DFT results

Within DD-RSH-CAM, CaSe (space group Pm-3m) is found to have a calculated E_gap of 1.7 eV. In experiments on CaSe (Fm-3m), the band gap is 3.85 eV.